How well do first-principles methods describe CsRb2SiF7 (P4/mbm)?

### Volume
| source | value | notes |
|---|---|---|
| lab | 17.59 Å³/atom | diffraction |
| r2SCAN | 17.18 Å³/atom | calculated |